Simulation summary

According to PBE+D3(BJ), Ga6SeS5 in Cm (+2% biaxial strain in the (100) plane) has a distance from gallium to the furthest atom in its first coordination sphere of 2.470 angstrom and a strain along the (100) plane normal of -1.572 %.

According to PBE, Cs2CO3 in P63/mcm has a CBM effective mass of 0.62 m₀.

According to PBE, PCoO3 in P4mm (at 5 GPa) has a D(E) averaged from about 0.2 eV below to about 0.2 eV above EF of 0.472 states/eV per atom.

At the PBEsol level, TiSiO4 in F-43m shows a relative permittivity εr (electronic contribution, averaged over directions) of 2.597, a direction-averaged n(0) of 1.612 and a birefringence (ne − no) of 0.000.

According to PET-OMAD-S+D3(BJ) (machine-learned potential), MgScSe2I in I-4m2 has a V/N of 27.7 Å³/atom.

According to PBEsol, CaHfPd4P4 in C2/m has a D(E) averaged from about 0.2 eV below to about 0.2 eV above EF of 0.298 states/eV per atom.

At the SevenNet-0 (machine-learned potential) level, LuMnCo in Imma (remark: not the ground state) shows a Hill shear modulus of 22.00 GPa and a VRH-averaged elastic modulus E of 60.72 GPa.

At the MACE-MPA-0 (machine-learned potential) level, IrCoCu2Al4 in Cmm2 shows a bulk modulus B0 of 172 GPa.

According to LDA, ZrCu in Pm-3m (+1.5% biaxial strain in the (001) plane) has a V/N of 16.4 Å³/atom.

According to AM05, Sc3Ga2AlN6 in P3m1 (remark: doubtful) has a hole effective mass (harmonic mean over directions) of 6.223 m₀.

At the SCAN level, TiWN in Cm (remark: doubtful: it includes the strain energy of another functional's geometry) shows an E_form of -0.92 eV atom⁻¹.

At the PBE level, hexagonal WSi2 in P6222 shows a V/N of 13.6 Å³/atom. Experiment gives WSi2 (I4/mmm) a volume of 13.48 Å³/atom (diffraction).